First-principles data

Calculations on Ru3Pt (space group P-6m2) (-0.5% biaxial strain in the (0001) plane) with revPBE yield an electronic density of states near the Fermi level (within about 0.2 eV) of 1.045 states/eV per atom.
With LDA, we obtain for TlAgZrMg (space group F-43m) a calculated energy band gap of 0.00 eV.
With PET-OMat-S (machine-learned potential), we obtain for Mg5S3SeTe (space group R3m) (remark: without LO-TO splitting) a top zone-centre optical mode of 379 cm^-1.
Calculations on CuSbPCl (space group P3m1) (-1.5% biaxial strain in the (0001) plane) with r²SCAN+D3(BJ) yield a calculated energy band gap of 0.54 eV.
Calculations on Ni8CN (space group P4/mmm) (alternating spin-up and spin-down (100) planes) with PBEsol yield a magnetic moment of 0.30 μ_B/atom.
With HSE03, we obtain for Ag2BiO3 (space group Pc) a calculated energy band gap of 1.44 eV. Experimentally, Ag2BiO3 (Pnn2) has an optical gap of 1.25 eV (roughly, at an unstated temperature, by spectroscopic ellipsometry, on a polycrystal).
Calculations on rock-salt MgSe with HSE06 yield a calculated direct band gap of 3.393 eV. In the lab, MgSe (zinc blende, F-43m) shows a band gap of 4.05 eV (300 K).
Calculations on AlB2N3 (space group C2/m) with LDA yield a calculated direct band gap of 2.925 eV.
Calculations on Fe7VB4 (space group Cmm2) with PET-OMat-S (machine-learned potential) (remark: without LO-TO splitting) yield a top zone-centre optical mode of 623 cm^-1.
With PBE, we obtain for Pb2Au5O6 (space group P-31m) a volumetric mass density of 11.82 g/cm³, a mean nearest-neighbor separation of 2.153 angstrom, a unit-cell parameter a of 6.159 angstrom, a c of 6.394 angstrom and an avg. 1NN shell distance (Au site) of 2.218 angstrom.
Calculations on Y2PF3 (space group Cmmm) with PBEsol (remark: doubtful: two programs disagree under PBEsol) yield a min. optical phonon freq. at Γ (imag. as negative) of -61.76 cm^-1.
With PBEsol, we obtain for ordered Ga0.5Al1.5O3 (space group R-3) (uniaxial [11-20] strain of +1%) an electron effective mass of 0.35 m_e.
Calculations on Hg2Zn2Se3Te (space group Pm) (uniaxial [100] strain of -1.2%) with LDA yield a calculated energy band gap of 0.00 eV.
With PBEsol, we obtain for Ca2In (space group Pnma) (+2% biaxial strain in the (001) plane) an electronic density of states near the Fermi level (within about 0.4 eV) of 0.791 states/eV per atom, an energy difference ΔE with respect to the unstrained lattice of 4.110 meV atom⁻¹ and an average in-plane stress (tensile positive) of 1.133 GPa.
Calculations on Sn3Cd3Zn2O8 (space group P4mm) (under 1 GPa) with PBE+D3(BJ) yield a unit-cell parameter a of 4.003 angstrom, a c of 15.42 angstrom, a volumetric mass density of 6.400 g/cm³, a mean nearest-neighbor separation of 2.163 angstrom, a smallest first-neighbour distance of tin of 2.236 angstrom and a maximum first-shell Sn–neighbour separation r_max of 2.297 angstrom.
Calculations on Cr4N3 (space group I4/mmm) with PET-OMat-S (machine-learned potential) yield a second-order elastic constant C44 of 81.34 GPa, a νH of 0.209, a polycrystalline longitudinal sound velocity of 6.916 km s⁻¹, an aggregate shear-wave velocity VS of 4.192 km s⁻¹ and a θD from elastic constants of 658.9 K.